Calculated properties

r2SCAN run on Mn2CoNi (P4/mmm) finished: volume = 12.0 Å³ per atom
r2SCAN run on Al2CoMn (#139) finished: volume = 12.5 Å³ per atom
r²SCANh run on PdBa2O3 (#71) finished: volume = 17.4 Å³ per atom; vs experiment: volume = 17.39 Å³/atom (diffraction)
r2SCAN run on Ni4LiAs2 (#136) finished: volume = 13.0 Å³ per atom
r²SCAN+U run on Cs2MnVF6 (Fm-3m) finished: volume = 15.9 Å³ per atom
PBE run on tetragonal Ba2CuTeO6 (I4/m) finished: volume = 14.2 Å³ per atom; vs experiment: volume = 13.50 Å³/atom (diffraction)
r2SCAN run on PrMnCo4 (Cmmm) finished: volume = 15.3 Å³ per atom
r2SCAN run on TiK2P2 (#72) finished: volume = 29.3 Å³ per atom
r2SCAN run on AlNaP2 (#119) finished: volume = 19.3 Å³ per atom
PBE run on Gd6MgZnAl2 (Cmm2) finished: volume = 27.3 Å³ per atom
r²SCAN+rVV10 run on TiKF3 (#221) finished: volume = 14.5 Å³ per atom
rev-vdW-DF2 run on MoCsO3 (#99) finished: volume = 17.3 Å³ per atom
HSE06 run on BaHgTe2 (I4/mcm) finished: volume = 33.6 Å³ per atom
r2SCAN run on InZn2NaS4 (#164) finished: volume = 20.4 Å³ per atom
PBE run on defect chalcopyrite Ga2MnSe4 finished: volume = 25.7 Å³ per atom; vs experiment: volume = 24.76 Å³/atom (diffraction)
r2SCAN run on ordered ReO3-type ZrFeF6 finished: volume = 16.8 Å³ per atom